Q: What does GGA-PBE give for HfTiO4 [#115] (remark: without LO-TO splitting)?
A: The maximum zone-center phonon frequency (no LO-TO splitting) is 680 1/cm.

Task: estimate the GGA-PBE result for Sr2TlAsI2 [#187] (+1.5% equibiaxial strain in (0001)) (remark: without LO-TO splitting).
Answer: maximum zone-center phonon frequency (no LO-TO splitting) 160 1/cm

Experimentally, C (Fd-3m) has a highest zone-centre phonon of 1332 cm⁻¹ (diamond, single crystal, T2g, Raman).
Q: What does SevenNet-l3i5 (machine-learned potential) give for C [#227] (remark: without LO-TO splitting)?
A: The maximum zone-center phonon frequency (no LO-TO splitting) is 1183 1/cm.

Experimentally, unstrained TiO2 (rutile, P42/mnm) has a highest zone-centre phonon of 826 cm⁻¹ (Raman).
Q: What does GGA-PBEsol give for rutile TiO2 [P42/mnm] (+4.5% uniaxial strain along [110]) (remark: without LO-TO splitting)?
A: The maximum zone-center phonon frequency (no LO-TO splitting) is 762 1/cm.

Q: What does r²SCAN give for ThB12 [#225] (under 2.5 GPa) (remark: without LO-TO splitting)?
A: The maximum zone-center phonon frequency (no LO-TO splitting) is 972 1/cm.

Q: What does r²SCAN give for Ga4PAs3 [#215] (keeping the In4PAs3 lattice) (remark: without LO-TO splitting)?
A: The maximum zone-center phonon frequency (no LO-TO splitting) is 244 1/cm.

Q: What does GGA-PBE give for ScCu2AlO4 [P2/m] (remark: without LO-TO splitting)?
A: The maximum zone-center phonon frequency (no LO-TO splitting) is 693 1/cm.

Q: What does r2SCAN+rVV10 give for TiS2 [P63/mmc] (-1.5% uniaxial strain along [0001]) (remark: without LO-TO splitting)?
A: The maximum zone-center phonon frequency (no LO-TO splitting) is 406 1/cm.

In experiments on unstrained WSe2 (P63/mmc), the highest zone-centre phonon is 310 cm⁻¹ (resonant Raman scattering).
Q: What does PBE+D3(BJ) give for 2H-WSe2 [P63/mmc] (+1.2% biaxial strain in the (0001) plane) (remark: without LO-TO splitting)?
A: The maximum zone-center phonon frequency (no LO-TO splitting) is 302 1/cm.

Task: estimate the SevenNet-l3i5 (machine-learned potential) result for Tl2AgTiF6 [#225] (remark: without LO-TO splitting).
Answer: maximum zone-center phonon frequency (no LO-TO splitting) 496 1/cm

Task: estimate the r²SCAN result for Sc3InN4 [#221] (remark: without LO-TO splitting).
Answer: maximum zone-center phonon frequency (no LO-TO splitting) 546 1/cm

Task: estimate the GGA-PBEsol result for NbPtSi [#216] (remark: without LO-TO splitting).
Answer: maximum zone-center phonon frequency (no LO-TO splitting) 247 1/cm